DFT results

| Compound | Symmetry | System | Method | Remark | Computed electronic band gap [eV] | observed |
|---|---|---|---|---|---|---|
| chalcopyrite cadmium silicon diarsenide | - | (100)-plane biaxial strain: -2.25% | GGA-PBEsol | - | 0.7 | unstrained CdSiAs2 (chalcopyrite, I-42d): band gap = 1.55 eV (at Γ) |
| HfTaNbWC4 | Cm, #8 | uniaxial [001] strain of -1% | r²SCAN | - | 0.0 | - |
| potassium chromium fluoride (KCr2F7) | Cmmm, #65 | - | HSE12s | not the ground state | 4.5 | - |
| Hg2Pb2SSe3 | P3m1 | - | r²SCAN | - | 0.5 | - |
| Sn5Ge2Pb3 | R3m | - | GGA-PBEsol | - | 0.0 | - |
| Cr2NiAg intermetallic | P4/mmm, #123 | - | HSE03 | - | 0.0 | - |
| C54 RuAl2 | - | (001)-plane biaxial strain: +2% | GGA-PBEsol | - | 0.2 | unstrained RuAl2 (Fddd): band gap = 0.3 eV (polycrystal, 95% dense, Arrhenius fit of resistivity above 500 K) |
| Co3AuSn6 intermetallic | R-3m, #166 | - | HSEsol | - | 0.0 | - |
| titanium tantalum nickel silicide (TiTa2NiSi4) | Pmm2, #25 | 3 GPa | SCAN+rVV10 | - | 0.0 | - |
| barium cobalt fluoride (BaCoF6) | R-3m, #166 | - | HISS | - | 3.6 | - |
| MgLaNi2Al2 intermetallic | P-3m1, #164 | fixed MgLaNi2Ga2 cell | LDA | - | 0.0 | - |
| indium scandium nitride (InScN2) | P-3m1, #164 | - | r²SCAN | - | 1.4 | - |
| barium calcium fluoride (BaCaF2) | R-3m, #166 | - | HSE | - | 0.0 | - |
| calcium magnesium telluride (Ca4MgTe5) | R-3m, #166 | 3 GPa | r²SCAN | - | 1.8 | - |
| Pd5Bi intermetallic | Cmme, #67 | uniaxial [100] strain of +2.25% | HSE | - | 0.0 | - |
| ZrGe (zirconium monogermanide) | P63/mmc, #194 | starting from the NiAs-type structure | SOGGA | - | 0.0 | ZrGe (Pnma): band gap = 0 eV (metallic, no gap) |
| Ni9BiSb2O3 | P-3m1 | - | PBEsol+DMFT | - | 0.0 | - |
| Cu2InAlS2Se2 | P1, #1 | 1.5 GPa | SCAN0 | - | 2.7 | - |
| B2SbAs | Cm, #8 | - | evGW0@r2SCAN | - | 1.3 | - |
| CsCl-type cobalt monosilicide | Pm-3m, #221 | +1% [111] uniaxial strain, lateral dimensions fixed | PBEsol+DMFT | - | 0.0 | - |
| Y2WO6 (yttrium oxytungstate) | C2/m, #12 | - | HSE | - | 3.3 | - |
| lithium manganese oxide (LiMn3O6) | C2/m, #12 | - | LDA+U | - | 1.0 | - |
| GaInPAs | Pmm2, #25 | 0.5 GPa | HSE | - | 1.2 | - |
| Ag2CaSiS4 | Pmn21, #31 | - | GGA-PBEsol | - | 1.8 | - |
| Zn5HgSe3Te3 | P3m1, #156 | 1.5 GPa | HSE12 | - | 1.6 | - |
| MgNiO2 | Pmmm | - | CAM-B3LYP | - | 7.8 | - |
| COS (carbonyl sulphide) | R3m, #160 | (10-10)-plane biaxial strain: +2% | LDA | - | 4.3 | - |
| ZrAu4 intermetallic | I4/m, #87 | - | HSEsol+SOC | - | 0.0 | - |
| Sr2Bi2O2Se3 | C2/m, #12 | - | HSE | - | 1.8 | - |
| sodium fluoride (NaF5) | I41/amd, #141 | - | HLE17 | - | 1.2 | - |
| Bi2YS4Cl | C2/m, #12 | - | HSE | - | 2.5 | - |
| CaCuTe2 | P4/mmm | on the lattice of CaAgTe2 | GGA-PBEsol | - | 0.0 | - |